First-principles data

## Mg<sub>4</sub>ZnS<sub>3</sub>Se<sub>2</sub> (R3m)
PBEsol results
B<sub>0</sub>: 56 GPa

## Hf<sub>2</sub>VPt (P4/mmm)
OFR2 results
heat of formation: -0.53 eV per atom

## Ti<sub>3</sub>Sn (P4/mmm)
r2SCAN results
heat of formation: -0.30 eV per atom

## TiTaMoRh (F-43m)
rSCAN results
avg. Fermi velocity v<sub>F</sub>: 3.921 10⁵ m/s

## AuCoS2 (P63/mmc)
PET-MAD-S 1.6 (machine-learned potential) results
remark: without LO-TO splitting
ω<sub>max</sub>(Γ): 436 1/cm

## Ir<sub>2</sub>SnGeTe<sub>8</sub> (P-1)
r2SCAN results
DOS within ~0.4 eV of E<sub>F</sub>: 0.433 states/eV per atom
G<sub>Hill</sub>: 18.38 GPa
Hill Young's modulus E<sub>H</sub>: 48.23 GPa
max. Γ phonon freq. (computed cell): 178.8 1/cm
enthalpy of mixing ΔH<sub>mix</sub> from the C2/m end members IrSnTe<sub>4</sub> and IrGeTe<sub>4</sub>: 5.933 meV atom⁻¹
ν<sub>VRH</sub>: 0.312

## Mg<sub>2</sub>LaHgP<sub>3</sub> (P6<sub>3</sub>/mmc)
BEEF-vdW results
B<sub>0</sub>: 59 GPa

## NaAgO<sub>2</sub> (C2/c)
AM05 results
reciprocal of the direction-averaged inverse hole effective mass: 2.500 m₀

## PbCd2SSe2 (P-3m1)
B3LYP results
theoretical band gap: 1.15 eV

## In3GaN4 (P-43m)
MACE-MPA-0 (machine-learned potential) results
remark: without LO-TO splitting
ω<sub>max</sub>(Γ): 585 1/cm

## TiRuWN<sub>3</sub> (P-6)
PBEsol results
DOS within ~0.2 eV of E<sub>F</sub>: 0.443 states/eV per atom
G<sub>Hill</sub>: 103.4 GPa
Hill Young's modulus E<sub>H</sub>: 281.7 GPa
c<sub>11</sub>: 608.1 GPa
c<sub>12</sub>: 187.1 GPa
c<sub>13</sub>: 163.7 GPa

## Fr<sub>2</sub>MoOI<sub>5</sub> (I4mm)
HSE06 results
remark: not the ground state; without LO-TO splitting
ω<sub>max</sub>(Γ): 1027 1/cm

## CaGa<sub>2</sub>Se<sub>4</sub> (I422)
PET-OMAD-S (machine-learned potential) results
heat of formation: -0.97 eV per atom

## SrRhP (P-6m2)
HISS results
atomic volume: 21.3 Å³/atom

## TiSe<sub>2</sub> (P6<sub>3</sub>mc)
optB88-vdW results
remark: without LO-TO splitting
ω<sub>max</sub>(Γ): 299 1/cm

## Ga<sub>3</sub>AlP<sub>3</sub>As (Amm2)
r2SCAN results
atomic volume: 20.9 Å³/atom

## Al<sub>2</sub>SSe<sub>2</sub> (Imm2), in the Ga<sub>2</sub>SSe<sub>2</sub> lattice
HSE06 results
theoretical band gap: 3.32 eV

## chalcopyrite CuInSe<sub>2</sub> (I-42d), ε<sub>biax</sub> = +0.8% in the (110) plane
HSE06 results
theoretical band gap: 0.80 eV
experiment: unstrained CuInSe2 (chalcopyrite, I-42d): band gap 1.04 eV (single crystal, 300 K, spectroscopic ellipsometry)

## Sc<sub>4</sub>GeSe<sub>2</sub>O (P2/m)
r2SCAN results
average distance from the O site to its 6 nearest neighbors: 2.433 angstrom

## GePb<sub>3</sub>C<sub>3</sub>Sn (Cm)
PBEsol results
atomic volume: 20.5 Å³/atom

## CuGePTe (R3m)
WC results
atomic volume: 23.3 Å³/atom

## Ba<sub>4</sub>Mg<sub>2</sub>BiAsSb<sub>2</sub> (Pm)
PBEsol results
remark: without LO-TO splitting
ω<sub>max</sub>(Γ): 261 1/cm

## Ti2TaAl (Fm-3m)
LDA (VWN) results
DOS within ~0.2 eV of E<sub>F</sub>: 1.052 states/eV per atom
avg. Fermi velocity v<sub>F</sub>: 3.027 10⁵ m/s

## monoclinic As<sub>2</sub>Se<sub>3</sub>, ε<sub>biax</sub> = +0.75% in the (010) plane
rVV10 results
atomic volume: 27.0 Å³/atom
experiment: unstrained As2Se3 (P21/c): volume 25.93 Å³/atom (diffraction)

## LiMgCuSn (F-43m)
revTPSS results
atomic volume: 16.2 Å³/atom

## Mg2SeTe (R-3m), at 4 GPa
r2SCAN results
atomic volume: 21.9 Å³/atom

## Mg<sub>3</sub>ZnO<sub>4</sub> (P4/mmm)
MS2 results
remark: doubtful: it includes the strain energy of another functional's geometry
total-energy difference E − E_Pm-3m: 3.21 meV atom⁻¹

## Bi<sub>2</sub>AsN (P4/mmm)
HISS results
c<sub>33</sub>: 221.8 GPa
c<sub>44</sub>: 35.80 GPa
ν<sub>VRH</sub>: 0.260
isotropic aggregate V<sub>P</sub>: 4.154 km/s
isotropic aggregate V<sub>S</sub>: 2.365 km/s
θ<sub>D</sub> from the mean sound velocity: 281.3 K

## ScLu2AlO6 (C2/m)
HSE06 results
atomic volume: 11.1 Å³/atom

## Co<sub>2</sub>P<sub>2</sub>SeS (P2<sub>1</sub>)
PBEsol+U results
static dielectric constant κ: 22.1

## CsVTeSe<sub>2</sub> (P-1)
PBEsol results
atomic volume: 31.4 Å³/atom

## LiCaRuGa<sub>3</sub> (R3m), ε<sub>biax</sub> = -0.75% in the (0001) plane
PET-OMAD-S (machine-learned potential) results
remark: without LO-TO splitting
ω<sub>max</sub>(Γ): 344 1/cm